DFT results

AlB2-type calcium disilicide / DFT-PBEsol / density of states N(E) averaged over approximately E_F ± 0.4 eV 0.491 states/eV per atom / intraband plasma frequency ω_p (isotropic average) 6.157 eV / ħω_p,ab 7.025 eV / direction-averaged ρλ 9.792 10⁻¹⁶ Ω m² / basal-plane resistivity scaling figure of merit (ρ_0λ) 7.593 10⁻¹⁶ Ω m²
Mn₂RhGe [#123] / DFT-HSE06 / theoretical band-gap energy 0.00 eV
SrZnO2 [R-3m], +1% biaxial strain in the (10-10) plane / DFT-r2SCAN / average volume per atom 18.9 Å³ per atom [measured: unstrained SrZnO2 (Pnma): volume 13.90 Å³/atom (diffraction)]
Al₄TeSeS₂ [#160], at p = 1 GPa / HSE06+D3(BJ) / min. optical phonon freq. at Γ (imag. as negative) 30.55 cm-1
BaSrSTe [#160] / DFT-HSE06 / theoretical minimum direct energy gap 2.912 eV / hole effective mass (harmonic mean over directions) 0.483 m_0
SrCaNBr [#166] / DFT-HSE06 / min. optical phonon freq. at Γ (imag. as negative) 49.73 cm-1
ScPdGa [#187] / PET-OMat-S (machine-learned potential) (remark: without LO-TO splitting) / maximum zone-center phonon frequency (no LO-TO splitting) 218 cm-1
Sr₂Bi₂O₇ [#74], -1.6% axial strain in the [001] direction / DFT-PBEsol / average volume per atom 15.0 Å³ per atom
Ag₂Zn₂TeO₆ [#12], at p = 16 GPa / DFT-HSE06 / theoretical minimum direct energy gap 1.984 eV
Pd₄Au₃Al [#139] / PBEsol+DMFT / max. long-lived d moment (PM state) 0.019 μ_B / max. instantaneous d moment 0.656 μ_B / quasiparticle mass enhancement 1/Z 1.020
fluorite-type SrCl2 [Fm-3m] / PET-OMat-S+D3(BJ) (machine-learned potential) / average volume per atom 28.1 Å³ per atom [measured: volume 28.23 Å³/atom (diffraction)]
YSc₅WO₁₂ [#1], +2% biaxial (001) strain at constant perpendicular cell length / DFT-r2SCAN / elastic strain energy 11.44 meV per atom / avg. in-plane stress (+ = tension) 7.452 GPa
GdCo2Ge2 [I4/mmm] / DFT-r2SCAN (remark: not the ground state) / net magnetic moment μ 1.47 μB per atom
La3Te2S [P-3m1], at 4 GPa / DFT-r2SCAN / average volume per atom 29.5 Å³ per atom
MgHg5S2Te4 [P3m1] / MACE-MPA-0 (machine-learned potential) / average volume per atom 33.4 Å³ per atom
Pd₂AlSn₃ [#224] / vdW-DF-cx (remark: doubtful: it includes the strain energy of another functional's geometry) / formation energy referenced to the Fm3̄m phases of PdAl₂ and PdSn₂ 29.69 meV per atom
Ge₃Si₂C [#44] / DFT-PBEsol / density of states N(E) averaged over approximately E_F ± 0.4 eV 0.072 states/eV per atom
carbon diselenide [#64], at p = 1.5 GPa / HISS / theoretical minimum direct energy gap 2.832 eV
La₂NiAg [#123] / DFT-PBEsol / bulk modulus B 63 GPa
HgPbZn3S3Te2 [Cm], on the lattice of CdHgZn3S3Te2 / MACE-MPA-0+D3(BJ) (machine-learned potential) (remark: without LO-TO splitting) / maximum zone-center phonon frequency (no LO-TO splitting) 330 cm-1
KTlSn₂Br₆ [#146] / r²SCAN0 (remark: doubtful: it relaxed to a cell whose proportions differ from the given one's by over 8%) / average volume per atom 39.2 Å³ per atom
NbSiAs [#129] / DFT-r2SCAN / ρ 6.694 g cm⁻³ / mean distance to the closest neighbouring atom 2.612 Å / a 3.503 Å / cell length c 7.921 Å / avg. NN distance at the As site (9 neighbors) 2.872 Å [measured: a = 3.491, c = 7.899 Å (diffraction)]
In₄GaPAs₄ [#44], -0.8% axial strain in the [010] direction / BEEF-vdW / elastic strain energy 0.429 meV per atom / σ (uniaxial, tension positive) -0.583 GPa
ScGaAl₂N₄ [#156], -1% axial strain in the [0001] direction / DFT-r2SCAN / average volume per atom 11.6 Å³ per atom